Computed values

crystal & symmetry & system & theory & remark & result & experimental value \\
\hline
CrMg$_3$O$_6$ & R3, no. 146 & - & DFT (PBEsol) & - & strong-absorption onset (α = 10 μm⁻¹) 1.072 eV; refractive index at 589 nm 2.772; refractive index at 193 nm 1.273 & - \\
Bi$_3$GaS$_3$Te$_3$ & Pm, no. 6 & -1.2% biaxial strain parallel to (001) & evGW0@r2SCAN & - & strong-absorption onset (α = 10 μm⁻¹) 2.070 eV; optical reflectivity at a wavelength of 589 nm 44.18 %; refractive index at 589 nm 4.902; optical extinction coefficient at a wavelength of 589 nm 0.543; refractive index at 193 nm 0.922; optical extinction coefficient at a wavelength of 193 nm 1.855 & - \\
C$_2$Mg & P4$_2$/mnm, no. 136 & - & MS2 & - & strong-absorption onset (α = 10 μm⁻¹) 4.802 eV; optical reflectivity at a wavelength of 589 nm 13.96 %; refractive index at 589 nm 2.193; optical extinction coefficient at a wavelength of 589 nm 0.000; refractive index at 193 nm 2.436; optical extinction coefficient at a wavelength of 193 nm 2.016 & - \\
P$_4$Sn$_3$ & P$\bar{4}$3m, no. 215 & +1.6% biaxial strain parallel to (111) & AM05 & - & strong-absorption onset (α = 10 μm⁻¹) 1.443 eV; optical reflectivity at a wavelength of 589 nm 41.86 %; refractive index at 589 nm 4.210; optical extinction coefficient at a wavelength of 589 nm 1.349; refractive index at 193 nm 1.082; optical extinction coefficient at a wavelength of 193 nm 2.312 & - \\
Ca$_2$H$_2$O$_3$ & P$\bar{3}$m1, no. 164 & uniaxial [11$\bar{2}$0] strain of +0.8% & rev-vdW-DF2 & - & strong-absorption onset (α = 10 μm⁻¹) 4.993 eV; optical reflectivity at a wavelength of 589 nm 8.270 %; refractive index at 589 nm 1.807; optical extinction coefficient at a wavelength of 589 nm 0.000; refractive index at 193 nm 1.897; optical extinction coefficient at a wavelength of 193 nm 0.424 & - \\
Zn8SeTe7 & Pmm2 & +1.2% shear strain between [100] and [001] & HSE06 hybrid DFT & - & strong-absorption onset (α = 10 μm⁻¹) 3.229 eV; optical reflectivity at a wavelength of 589 nm 24.41 %; refractive index at 589 nm 2.953; refractive index at 193 nm 1.646 & - \\
AsCaNa & F$\bar{4}$3m, no. 216 & - & r2SCAN50 & - & strong-absorption onset (α = 10 μm⁻¹) 4.499 eV; optical reflectivity at a wavelength of 589 nm 14.30 %; refractive index at 589 nm 2.216; optical extinction coefficient at a wavelength of 589 nm 0.000; refractive index at 193 nm 3.400; optical extinction coefficient at a wavelength of 193 nm 1.884 & - \\
CSi & P3m1, no. 156 & uniaxial [1$\bar{1}$00] strain of +1% & r2SCAN meta-GGA & - & strong-absorption onset (α = 10 μm⁻¹) 5.090 eV; optical reflectivity at a wavelength of 589 nm 20.41 %; refractive index at 589 nm 2.648; optical extinction coefficient at a wavelength of 589 nm 0.000; refractive index at 193 nm 3.939; optical extinction coefficient at a wavelength of 193 nm 1.204 & unstrained CSi (hexagonal, P63mc): refractive index 2.7 (visible light) \\
GeO$_3$Zr & P4mm, no. 99 & - & DFT (PBEsol) & - & strong-absorption onset (α = 10 μm⁻¹) 3.257 eV; optical reflectivity at a wavelength of 589 nm 22.08 %; refractive index at 589 nm 2.773; optical extinction coefficient at a wavelength of 589 nm 0.004; refractive index at 193 nm 2.187; optical extinction coefficient at a wavelength of 193 nm 1.819 & - \\
BiBrSe & P3m1, no. 156 & - & HSEsol & - & strong-absorption onset (α = 10 μm⁻¹) 2.731 eV; optical reflectivity at a wavelength of 589 nm 29.94 %; refractive index at 589 nm 3.412; optical extinction coefficient at a wavelength of 589 nm 0.123; refractive index at 193 nm 0.603; optical extinction coefficient at a wavelength of 193 nm 1.935 & - \\
AgCl$_6$RbSi & P312, no. 149 & - & TASK & - & strong-absorption onset (α = 10 μm⁻¹) 6.487 eV; optical reflectivity at a wavelength of 589 nm 5.377 %; refractive index at 589 nm 1.604; optical extinction coefficient at a wavelength of 589 nm 0.000; refractive index at 193 nm 1.890; optical extinction coefficient at a wavelength of 193 nm 0.115 & - \\
CdMgSe$_2$ & Amm2, no. 38 & - & DD-r2SCANH & - & strong-absorption onset (α = 10 μm⁻¹) 3.993 eV; optical reflectivity at a wavelength of 589 nm 14.78 %; refractive index at 589 nm 2.249; optical extinction coefficient at a wavelength of 589 nm 0.000; refractive index at 193 nm 2.640; optical extinction coefficient at a wavelength of 193 nm 1.194 & - \\
beta-SnS & Cmcm & - & HSEsol & - & strong-absorption onset (α = 10 μm⁻¹) 1.553 eV; optical reflectivity at a wavelength of 589 nm 47.63 %; refractive index at 589 nm 5.023; optical extinction coefficient at a wavelength of 589 nm 1.444; refractive index at 193 nm 1.363; optical extinction coefficient at a wavelength of 193 nm 2.181 & SnS (orthorhombic): refractive index 3.6 (single crystal, infrared, extrapolated to zero wavelength, excluding lattice and free-carrier parts, infrared reflection) \\
Cd$_5$HgSTe$_5$ & Pmm2, no. 25 & - & M05 & doubtful: the result may have an error that comes from the set-up or the analysis & strong-absorption onset (α = 10 μm⁻¹) 2.864 eV & - \\
CaMo$_2$O$_8$Sr & I$\bar{4}$, no. 82 & - & HSE06 hybrid DFT & - & strong-absorption onset (α = 10 μm⁻¹) 5.435 eV; optical reflectivity at a wavelength of 589 nm 11.88 %; refractive index at 589 nm 2.052; optical extinction coefficient at a wavelength of 589 nm 0.000; refractive index at 193 nm 2.071; optical extinction coefficient at a wavelength of 193 nm 1.278 & - \\
HgSSeZn & P6$_3$mc, no. 186 & - & MGGAC & - & strong-absorption onset (α = 10 μm⁻¹) 3.012 eV; optical reflectivity at a wavelength of 589 nm 20.47 %; refractive index at 589 nm 2.625; optical extinction coefficient at a wavelength of 589 nm 0.246; refractive index at 193 nm 2.340; optical extinction coefficient at a wavelength of 193 nm 1.887 & - \\
SrBiO3 & P21/c & +1.5% biaxial strain in the (010) plane & HSE06 hybrid DFT & - & strong-absorption onset (α = 10 μm⁻¹) 2.028 eV; optical reflectivity at a wavelength of 589 nm 40.02 %; refractive index at 589 nm 4.130; optical extinction coefficient at a wavelength of 589 nm 1.108; refractive index at 193 nm 2.325; optical extinction coefficient at a wavelength of 193 nm 0.865 & - \\
Ag$_2$Rb$_2$Se$_4$Sn & C222, no. 21 & - & DFT (PBEsol) & - & strong-absorption onset (α = 10 μm⁻¹) 2.399 eV; optical reflectivity at a wavelength of 589 nm 21.66 %; refractive index at 589 nm 2.684; optical extinction coefficient at a wavelength of 589 nm 0.363; refractive index at 193 nm 1.689; optical extinction coefficient at a wavelength of 193 nm 1.879 & - \\
NaCuSe & Cmme & - & DD-r2SCANH & - & strong-absorption onset (α = 10 μm⁻¹) 4.474 eV; optical reflectivity at a wavelength of 589 nm 14.09 %; refractive index at 589 nm 2.202; optical extinction coefficient at a wavelength of 589 nm 0.000; refractive index at 193 nm 1.942; optical extinction coefficient at a wavelength of 193 nm 1.631 & - \\
Ge5S2SeTe2 & I4mm & - & HSE06 hybrid DFT & doubtful & strong-absorption onset (α = 10 μm⁻¹) 0.998 eV & - \\
Cu$_2$InTe$_4$Y & P2/m, no. 10 & - & HSE06 hybrid DFT & - & strong-absorption onset (α = 10 μm⁻¹) 1.740 eV; optical reflectivity at a wavelength of 589 nm 36.80 %; refractive index at 589 nm 3.905; optical extinction coefficient at a wavelength of 589 nm 0.810; refractive index at 193 nm 1.660; optical extinction coefficient at a wavelength of 193 nm 2.203 & - \\
InSSbSe$_2$ & P3m1, no. 156 & - & r2SCAN+D3(BJ) & - & strong-absorption onset (α = 10 μm⁻¹) 1.762 eV; optical reflectivity at a wavelength of 589 nm 48.04 %; refractive index at 589 nm 4.628; optical extinction coefficient at a wavelength of 589 nm 1.988; refractive index at 193 nm 1.059; optical extinction coefficient at a wavelength of 193 nm 1.637 & - \\
Te2O2SeS & Pm & -1% biaxial strain in the (001) plane & HSE06+D3 & - & strong-absorption onset (α = 10 μm⁻¹) 3.237 eV; optical reflectivity at a wavelength of 589 nm 24.63 %; refractive index at 589 nm 2.971; optical extinction coefficient at a wavelength of 589 nm 0.000; refractive index at 193 nm 1.596; optical extinction coefficient at a wavelength of 193 nm 1.950 & - \\
Mg2GeO4 & C2/m & - & r2SCAN meta-GGA & - & strong-absorption onset (α = 10 μm⁻¹) 5.369 eV; optical reflectivity at a wavelength of 589 nm 8.764 %; refractive index at 589 nm 1.841; optical extinction coefficient at a wavelength of 589 nm 0.000; refractive index at 193 nm 2.129; optical extinction coefficient at a wavelength of 193 nm 0.297 & Mg2GeO4 (spinel, Fd-3m): refractive index 1.768 (at 589 nm) \\
Lu$_2$NbO$_8$V & C2, no. 5 & under 3 GPa pressure & HSE06 hybrid DFT & - & strong-absorption onset (α = 10 μm⁻¹) 4.545 eV; optical reflectivity at a wavelength of 589 nm 15.85 %; refractive index at 589 nm 2.323; optical extinction coefficient at a wavelength of 589 nm 0.000; refractive index at 193 nm 2.819; optical extinction coefficient at a wavelength of 193 nm 1.062 & - \\
Cl$_3$Ga & P$\bar{1}$, no. 2 & under 2 GPa pressure & r2SCAN+D3(BJ) & - & strong-absorption onset (α = 10 μm⁻¹) 5.210 eV; optical reflectivity at a wavelength of 589 nm 9.788 %; refractive index at 589 nm 1.911; optical extinction coefficient at a wavelength of 589 nm 0.000; refractive index at 193 nm 2.264; optical extinction coefficient at a wavelength of 193 nm 0.494 & - \\
chalcopyrite AgGaSe$_2$ & I$\bar{4}$2d, no. 122 & +2.25% [001]/[110] shear strain & DFT (PBEsol) & - & strong-absorption onset (α = 10 μm⁻¹) 1.778 eV; optical reflectivity at a wavelength of 589 nm 35.13 %; refractive index at 589 nm 3.578; optical extinction coefficient at a wavelength of 589 nm 1.052; refractive index at 193 nm 1.844; optical extinction coefficient at a wavelength of 193 nm 2.111 & unstrained AgGaSe2 (chalcopyrite, I-42d): refractive index 2.57 \\
In$_4$S$_2$Se$_3$Te & Pm, no. 6 & - & mTASK & - & strong-absorption onset (α = 10 μm⁻¹) 2.687 eV; optical reflectivity at a wavelength of 589 nm 24.58 %; refractive index at 589 nm 2.954; optical extinction coefficient at a wavelength of 589 nm 0.184; refractive index at 193 nm 2.081; optical extinction coefficient at a wavelength of 193 nm 1.597 & - \\
AlCu$_2$InSSe$_3$ & P1, no. 1 & - & TASK & - & strong-absorption onset (α = 10 μm⁻¹) 2.330 eV; optical reflectivity at a wavelength of 589 nm 23.44 %; refractive index at 589 nm 2.864; optical extinction coefficient at a wavelength of 589 nm 0.184; refractive index at 193 nm 2.152; optical extinction coefficient at a wavelength of 193 nm 1.157 & - \\
tetragonal BiBrO & P4/nmm, no. 129 & -4.5% biaxial strain in (001), no Poisson relaxation & rev-vdW-DF2 & - & strong-absorption onset (α = 10 μm⁻¹) 3.492 eV; optical reflectivity at a wavelength of 589 nm 24.39 %; refractive index at 589 nm 2.951; optical extinction coefficient at a wavelength of 589 nm 0.000; refractive index at 193 nm 1.784; optical extinction coefficient at a wavelength of 193 nm 2.469 & BiBrO (layered BiBrO, P4/nmm): refractive index 2.2 (nanostructure, at 1550 nm, in the basal plane, spectral ellipsometry) \\
Al$_3$InP$_4$S$_{12}$Se$_4$ & P1, no. 1 & - & Hartree-Fock & - & strong-absorption onset (α = 10 μm⁻¹) 10.26 eV; optical reflectivity at a wavelength of 589 nm 8.473 %; refractive index at 589 nm 1.821; optical extinction coefficient at a wavelength of 589 nm 0.000; refractive index at 193 nm 1.972; optical extinction coefficient at a wavelength of 193 nm 0.000 & - \\
Ag4C4N4Te3S & Pm & +4.5% biaxial strain in the (001) plane, other dimensions held & r2SCAN meta-GGA & - & strong-absorption onset (α = 10 μm⁻¹) 3.028 eV; optical reflectivity at a wavelength of 589 nm 15.80 %; refractive index at 589 nm 2.319; refractive index at 193 nm 1.723; optical extinction coefficient at a wavelength of 193 nm 0.962 & - \\